Computed values

MgMnCu4Zn2 (space group P4/mmm, #123), +3% biaxial strain in the (100) plane, other dimensions held | PBEsol+DMFT | largest lasting moment of a d shell in the paramagnet: 3.444 μB | largest instantaneous moment of a d shell: 3.577 μB
Cs2BiF6 (space group Fm-3m, #225) | DFT (PBEsol) | formation energy: -2.4 eV/atom
Y6CdIn5 (space group Cmmm, #65) | DFT (PBEsol) | density of states within about 0.4 eV of the Fermi level: 0.591 states/eV per atom
Ti4CoAu (space group P4/mmm) | DFT (PBEsol) | formation energy: -0.3 eV/atom
cubic BaZrO3, -3% biaxial strain in the (110) plane, other dimensions held | r2SCAN meta-GGA (remark: without LO-TO splitting) | highest zone-center phonon: 604 cm-1 [measured: unstrained BaZrO3 (cubic perovskite, Pm-3m): highest zone-centre phonon = 520 cm⁻¹ (ceramic, IR spectroscopy)]
NiGeO3 (space group R32), R32 order with 88% unlike pairs | rigid-ion Morse (force field) (remark: not the ground state) | transverse speed of sound in a polycrystal: 4.237 km/s | elastic Debye temperature: 663.2 K
MgNi5Al2 (space group I4/mmm, #139) | r2SCAN meta-GGA | formation energy: -0.4 eV/atom
Ti4TaAl5 (space group P4/mmm), +0.8% biaxial strain in the (001) plane | MACE-MPA-0 (machine-learned potential) | energy relative to the unstrained cell: 1.175 meV/atom | mean in-plane stress, positive in tension: 1.431 GPa
Hf3Zr2C4N (space group R3m, #160) | r2SCAN meta-GGA | calculated band gap: 0.0 eV
InCuFe2Te4 (space group I-42m, #121) | MACE-MPA-0 (machine-learned potential) | bulk modulus: 46 GPa
TaIr2Co (space group Ama2) | DFT-LDA | volume: 14 Å³/atom
hexagonal Laves phase Mn2Co3Ge (space group P63/mmc) | r2SCAN meta-GGA | formation energy: -0.2 eV/atom
Ni3Si4 (space group C2/m, #12), +2.4% biaxial strain in the (010) plane, other dimensions held | DFT (PBEsol) | density of states within about 0.2 eV of the Fermi level: 0.336 states/eV per atom | energy relative to the unstrained cell: 16.89 meV/atom | mean in-plane stress, positive in tension: 8.634 GPa
Si2HCl5 (space group P21/c), at 1 GPa | vdW-DF2 | calculated band gap: 4.6 eV
massicot (PbO), +1.6% uniaxial strain along [001], other dimensions held | rev-vdW-DF2 | electron effective mass: 0.33 m_e
TaNb3Co4P4 (space group Pm), at 3 GPa | SevenNet-0 (machine-learned potential) | volume: 13 Å³/atom
NbIr (space group P4/mmm, #123), -1.6% biaxial strain in the (100) plane | r2SCAN meta-GGA | lattice constant c: 3.813 Å | density: 15.21 g/cm³ | mean distance to the nearest neighbour: 2.778 Å | shortest distance from Nb to its first shell of neighbours: 2.778 Å | longest distance from Nb to its first shell of neighbours: 2.900 Å | strain normal to the (100) plane: 1.386 % [measured: unstrained NbIr (L1_0, P4/mmm): density = 15.2 g/cm³; unstrained NbIr (P4/mmm): a = 2.848, c = 3.859 Å (diffraction)]
Ni2Cu2Al3 (space group I4mm, #107), -1.2% biaxial strain in the (001) plane | PET-MAD-S 1.6 (machine-learned potential) | energy relative to the unstrained cell: 1.536 meV/atom | mean in-plane stress, positive in tension: -1.677 GPa
InTlBr6 (space group R-3, #148) | DFT (PBEsol) | bulk modulus: 22 GPa
ordered In0.5Al0.5As (space group P3m1, #156) | SCAN0 | calculated band gap: 2.1 eV
Ti2NbAl5 (space group I4/mmm, #139) | r2SCAN meta-GGA | formation energy: -0.4 eV/atom
SiNH6F (space group R3m, #160), at 1 GPa | rev-vdW-DF2 | median energy of the optical transitions: 9.865 eV
HfZr4Zn (space group P4/mmm, #123) | rMS-RPBEl | formation energy: -0.1 eV/atom
tetragonal CaTiO3 (space group I4/mcm, #140) | evGW0@r2SCAN | calculated band gap: 4.4 eV [measured: CaTiO3 (Pnma): band gap = 3.4 eV (n-type)]